rev-vdW-DF2 run on CoNiGe2 (Pmc21), (010) surface, 6.0 Å film (remark: doubtful: it includes the strain energy of another functional's geometry) finished: specific surface energy = 2.0 J/m²
DFT (r2SCAN) run on tetrataenite (FeNi), (110) slab, slab thickness = 5.2 Å (remark: doubtful: it includes the strain energy of another functional's geometry) finished: specific surface energy = 2.6 J/m²
DFT (LDA) run on ordered In0.5Al0.5Sb (R3m), (11-20) slab, slab thickness = 6.7 Å finished: specific surface energy = 0.6 J/m²
DFT (r2SCAN) run on Al2InGa5As8 (Cm) finished: conduction-band effective mass = 0.07 m0
PET-OMat-S (machine-learned potential) run on ordered CoGe0.5Si0.5 (P21), (100) slab, slab thickness = 8.9 Å finished: specific surface energy = 1.4 J/m²
DFT (LDA) run on InTe (I4/mcm), (101) slab, slab thickness = 8.1 Å finished: E_vac − E_CBM = 4.3 eV
DFT (PBE) run on NbMoPd2Si2 (Pmn21) finished: a-axis length = 3.718 Å, lattice parameter b = 6.453 Å, c = 7.483 Å, density = 8.471 g/cm^3, mean nearest-neighbor separation = 2.487 Å, minimum nearest-neighbour distance = 2.377 Å
DFT (LDA) run on PdSbTe (P213), (001) surface, 6.6 Å film finished: E_vac − E_CBM = 4.9 eV
r²SCAN+D3(BJ) run on Mg3ICl5 (P31m), neutral Mg-on-Cl antisite (site 1 of 2), 27-atom cell, from the pure elements finished: defect formation enthalpy ΔH_f = 6.0 eV
HSE06@PBE run on ZnCdSi2O6 (Cm) finished: calculated band-gap energy = 3.2 eV
SCAN run on SiO2 (C2221), (110) surface, 13.2 Å film finished: ionisation energy = 6.6 eV; vs experiment: SiO2 (amorphous): ionisation energy 9.4 eV
hybrid DFT (HSE06) run on rock-salt SnSe (Fm-3m), (001) surface, 11.9 Å film finished: ionisation energy = 4.2 eV; vs experiment: SnSe (orthorhombic (GeS-type, Pnma)): ionisation energy 4.92 eV ((100) face, XPS secondary cut-off)